Task: estimate the r2SCAN meta-GGA result for WC-type hafnium(III) nitride (remark: doubtful).
Answer: average Fermi velocity 3.463 10⁵ m/s

Task: estimate the HSE06@PBE result for HfSi2N4 (Pm).
Answer: theoretical smallest direct gap 3.630 eV

Q: What does DFT (PBEsol) give for Al<sub>2</sub>PAs (#160)?
A: The volume per atom is 21.7 A^3/atom.

Task: estimate the DFT (PBE) result for chalcopyrite MgSiP2 (I-42d) (+1.5% biaxial strain in the (001) plane).
Answer: lowest Γ-point phonon frequency excluding acoustic modes (imaginary reported as negative) 125.1 1/cm

Task: estimate the r2SCAN meta-GGA result for ErNbC<sub>2</sub> (#166).
Answer: volume per atom 12.8 A^3/atom

Q: What does DFT (PBEsol) give for InAl5P6 (P3m1)?
A: The volume per atom is 21.2 A^3/atom.

Task: estimate the DFT (PBE) result for HfZr<sub>3</sub>O<sub>8</sub> (#1) (-4.5% biaxial strain in the (001) plane, other dimensions held).
Answer: strain energy per atom 81.49 meV atom⁻¹ and average in-plane stress (tensile positive) -24.47 GPa

Task: estimate the DFT (PBEsol) result for ceria (CeO2) (Fm-3m) (+1.5% biaxial strain in the (111) plane, other dimensions held).
Answer: average nearest-neighbor distance 2.339 Å, minimum distance from O to its nearest neighbors 2.339 Å and distance from oxygen to the furthest atom in its first coordination sphere 2.368 Å

Q: What does PET-OMat-S (machine-learned potential) give for zinc-blende gallium monophosphide (-2% uniaxial strain along [110])?
A: The strain energy per atom is 3.565 meV atom⁻¹ and the uniaxial stress (tension positive) is -2.724 GPa.

Task: estimate the DFT-LDA result for Ga3Al3N2P4 (Cm) (-0.8% biaxial strain in the (010) plane).
Answer: volume per atom 16.4 A^3/atom

Q: What does DFT (PBE) give for SnSiC<sub>2</sub> (#186) (-0.5% uniaxial strain along [0001])?
A: The length of lattice vector a is 3.344 Å, the cell length c is 10.99 Å, the mass per unit volume is 5.330 g/cm^3, the average nearest-neighbor distance is 1.963 Å, the minimum distance from C to its nearest neighbors is 1.863 Å and the distance from carbon to the furthest atom in its first coordination sphere is 2.208 Å.

Q: What does AM05 give for LiBiZr<sub>2</sub>O<sub>6</sub> (#123)?
A: The volume per atom is 13.7 A^3/atom.

Task: estimate the DFT-LDA result for β-germanium(II) telluride.
Answer: formation energy -0.08 eV/atom
When GeTe (R3m) is measured, the formation enthalpy is -33.4 kJ/mol (298 K).

Task: estimate the MACE-MPA-0 (machine-learned potential) result for BaSrNb2O6 (Fm-3m).
Answer: v<sub>L</sub> (polycrystal) 6.553 km/s, v<sub>t</sub> (polycrystal) 3.468 km/s and Debye temperature from elastic constants 479.5 K

Task: estimate the r2SCAN+D3(BJ) result for NbW<sub>3</sub>S<sub>2</sub>Se<sub>6</sub> (#156).
Answer: volume per atom 20.1 A^3/atom

Q: What does DFT (PBE) give for NiGaZn<sub>2</sub> (#123)?
A: The volume per atom is 14.4 A^3/atom.

Q: What does r2SCAN+D4 give for InGaCuO<sub>4</sub> (#160) (+0.75% uniaxial strain along [11-20])?
A: The density of electronic states g(E) within roughly 0.2 eV on either side of the Fermi level is 0.150 states/eV per atom, the near-E<sub>F</sub> spin polarization is -94.44 % and the maximum site-projected spin moment is 0.673 μB.

Q: What does r2SCAN meta-GGA give for W<sub>3</sub>GeSi<sub>5</sub> (#8) (+1.5% uniaxial strain along [010])?
A: The length of lattice vector a is 12.04 Å, the lattice constant b is 4.640 Å, the cell length c is 4.538 Å, the mass per unit volume is 10.19 g/cm^3, the average nearest-neighbor distance is 2.585 Å and the minimum distance from W to its nearest neighbors is 2.588 Å.

Q: What does DFT (PBEsol) give for AuSbAsI (#160)?
A: The length of lattice vector a is 3.941 Å, the cell length c is 23.39 Å, the mass per unit volume is 8.243 g/cm^3 and the average nearest-neighbor distance is 2.824 Å.

Task: estimate the GLLB-SC result for Ge<sub>2</sub>HfSiN<sub>4</sub>O<sub>2</sub> (#1) (+2% uniaxial strain along [010]).
Answer: m<sub>e</sub>* 0.43 m₀

Q: What does r2SCAN meta-GGA give for Sc<sub>3</sub>GaN<sub>4</sub> (#166)?
A: The direction-averaged hole mass m<sub>h</sub> (harmonic mean) is 0.688 m₀, the G<sub>VRH</sub> is 129.6 GPa, the VRH Young's modulus is 324.4 GPa, the elastic stiffness coefficient c<sub>11</sub> is 430.6 GPa and the elastic stiffness coefficient c<sub>12</sub> is 129.9 GPa.

Q: What does DFT (PBEsol) give for Mg<sub>6</sub>LuSc (#187) (+1.8% shear strain between [11-20] and [0001])?
A: The average nearest-neighbor distance is 3.124 Å, the minimum distance from Mg to its nearest neighbors is 3.118 Å and the distance from magnesium to the furthest atom in its first coordination sphere is 3.260 Å.

Task: estimate the MACE-MPA-0 (machine-learned potential) result for Ca2GeO4 (Pbam) (remark: without LO-TO splitting).
Answer: ω<sub>max</sub>(Γ) 616 1/cm

Task: estimate the DFT (PBEsol) result for LaBiAl2O6 (R32) (+1% biaxial strain in the (0001) plane).
Answer: strain energy per atom 2.715 meV atom⁻¹ and average in-plane stress (tensile positive) 4.195 GPa

Task: estimate the PET-MAD-S 1.6+D3(BJ) (machine-learned potential) result for TaNbO<sub>5</sub> (#6) (at 8 GPa).
Answer: volume per atom 12.4 A^3/atom

Q: What does DFT (PBE) give for MnFe2Pt2Ni7 (Pmmm) (+2% uniaxial strain along [001])?
A: The density of electronic states g(E) within roughly 0.4 eV on either side of the Fermi level is 0.879 states/eV per atom, the near-E<sub>F</sub> spin polarization is -36.69 %, the maximum site-projected spin moment is 3.533 μB, the strain energy per atom is 2.404 meV atom⁻¹ and the uniaxial stress (tension positive) is 3.171 GPa.

Task: estimate the PET-OMat-S (machine-learned potential) result for ScAl<sub>2</sub>N<sub>3</sub> (#156) (+1% biaxial strain in the (0001) plane).
Answer: strain energy per atom 2.680 meV atom⁻¹ and average in-plane stress (tensile positive) 3.507 GPa

Task: estimate the DFT (PBE) result for cubic nickel diarsenide.
Answer: mass per unit volume 7.113 g/cm^3, average nearest-neighbor distance 2.406 Å, length of lattice vector a 5.796 Å and Ni-site bond length averaged over the 6 nearest neighbours 2.406 Å
Experimentally, NiAs2 (Pa-3) has a density of 7.24 g/cm³ (pyrite, 298 K) and a = 5.77 Å.

Q: What does DFT (PBE) give for monoclinic Cr<sub>3</sub>Se<sub>4</sub>?
A: The density of electronic states g(E) within roughly 0.2 eV on either side of the Fermi level is 0.328 states/eV per atom, the near-E<sub>F</sub> spin polarization is 75.67 % and the maximum site-projected spin moment is 3.246 μB.
Measurements on it find an ordered moment of 4 μB (for Cr, 4.2 K, Cr I site).

Task: estimate the SevenNet-0 (machine-learned potential) result for InAlN<sub>2</sub> (#156).
Answer: elastic stiffness coefficient c<sub>44</sub> 65.28 GPa, VRH Poisson's ratio 0.300, estimated Vickers hardness (empirical correlation) 11.48 GPa, v<sub>L</sub> (polycrystal) 7.084 km/s, v<sub>t</sub> (polycrystal) 3.788 km/s and Debye temperature from elastic constants 531.6 K

Q: What does GFN1-xTB (tight binding) give for GaIn<sub>5</sub>N<sub>6</sub> (#156) (+2.4% uniaxial strain along [0001])?
A: The strain energy per atom is 3.220 meV atom⁻¹ and the uniaxial stress (tension positive) is 2.644 GPa.

Task: estimate the DFT (PBEsol) result for alpha-aluminium trifluoride (#167) (+3% biaxial strain in the (0001) plane).
Answer: length of lattice vector a 5.129 Å, cell length c 12.43 Å, mass per unit volume 2.955 g/cm^3, average nearest-neighbor distance 1.812 Å, minimum distance from Al to its nearest neighbors 1.812 Å and distance from aluminum to the furthest atom in its first coordination sphere 1.812 Å
Experiment gives unstrained AlF3 (R-3c) a density of 3.07 g/cm³ (288 to 298 K). Experiment gives unstrained AlF3 (hexagonal, R-3c) a = 4.92 Å.